First-principles data

Calculations on Ir3PdFe3 (R3) with PET-OMat-S (machine-learned potential) yield an arithmetic mean of the Voigt and Reuss shear moduli of 90.50 GPa, a Hill Young's modulus E_H of 234.5 GPa, an elastic stiffness c11 of 329.0 GPa, an elastic stiffness c12 of 118.5 GPa, an elastic stiffness c13 of 118.8 GPa and an elastic stiffness c33 of 351.4 GPa. Experimentally, CuAlO2 (R-3m) has a volume of 10.04 Å³/atom (diffraction). With rigid-ion Morse (force field), we obtain for CuAlO2 (R3m) a mean atomic volume of 9.3 Å³/atom. When TaB2 (P6/mmm) is measured, the Debye temperature is 545 K. Calculations on AlB2-type TaB2 (P6/mmm) with DFT (PBEsol) yield a θ_D^el of 658.6 K. Calculations on rutile PdO2 (at p = 4 GPa) with DFT (PBE) yield a mean atomic volume of 11.0 Å³/atom. When Mo2S3Se (alloy, P63/mmc) is measured, the optical gap is 1.79 eV (1 layer, photoluminescence). Calculations on Mo2S3Se (P21/m) with r²SCAN+rVV10 yield a computed energy gap of 0.79 eV. With DFT (PBE), we obtain for Sr6N2BiAs (Fm-3m) (remark: without LO-TO splitting) a top zone-centre optical mode of 382 cm^-1. In the lab, LiSiNO (Pca21) shows a = 5.199, b = 6.389, c = 4.74 Å (on the paper's own axes). Calculations on LiSiNO (Pca21) with DFT (PBE) yield an a-axis lattice constant of 5.235 Å, a b-axis lattice constant of 6.411 Å, a cell length c of 4.789 Å, a D_calc of 2.688 g/cm3, an average nearest-neighbor distance of 1.728 Å and a minimum distance from N to its nearest neighbors of 1.763 Å. Calculations on full-Heusler Co2FeGe with DFT (PBE) yield a mean atomic volume of 11.8 Å³/atom. With MACE-MPA-0 (machine-learned potential), we obtain for CoNiCu (I4mm) a lowest zone-center optical phonon frequency (negative if imaginary) of 148.0 cm^-1. With DFT (PBEsol), we obtain for CaTiCd4Sb4 (P2/m) (uniaxial strain ε = +1.2% along [010]) an a-axis lattice constant of 7.161 Å, a b-axis lattice constant of 4.776 Å, a cell length c of 7.591 Å, a D_calc of 6.553 g/cm3, an average nearest-neighbor distance of 2.896 Å and a minimum distance from Ca to its nearest neighbors of 3.148 Å. Calculations on Sr2PbTiO6 (P4/mmm) with revPBE (remark: doubtful: it includes the strain energy of another functional's geometry) yield a heat of formation of -2.13 eV/atom. Calculations on Mg2TlAl (F-43m) with r2SCAN meta-GGA yield a mean atomic volume of 22.3 Å³/atom. Experiment gives unstrained Se (P3121) a volume of 26.10 Å³/atom (diffraction). With MACE-MPA-0+D3(BJ) (machine-learned potential), we obtain for Se (P3121) (uniaxial strain ε = +0.5% along [0001]) (remark: doubtful: it relaxed to a cell whose proportions differ from the given one's by over 8%) a mean atomic volume of 28.7 Å³/atom. As measured, FeN (P63/mmc) has a = 2.8, c = 5.015 Å (NiAs type, idealized composition, at 0.1 MPa after high-pressure synthesis, synchrotron X-ray diffraction). With DFT (PBE), we obtain for FeN (P63/mmc) an a-axis lattice constant of 2.734 Å, a cell length c of 4.995 Å, a D_calc of 7.175 g/cm3 and an average nearest-neighbor distance of 2.013 Å. With DFT (PBE), we obtain for kyanite (Al2SiO5) (P-1) a first-shell O bond distance (max.) of 2.021 Å. Experiment gives SiO2 (amorphous) an electron mass of 0.5 m_e (film, tunnelling effective mass, thermally grown thin oxide, Fowler-Nordheim tunnelling). With DFT (PBEsol), we obtain for SiO2 (C2/c) (uniaxial strain ε = -2.25% along [100]) an electron effective mass of 0.56 m_e.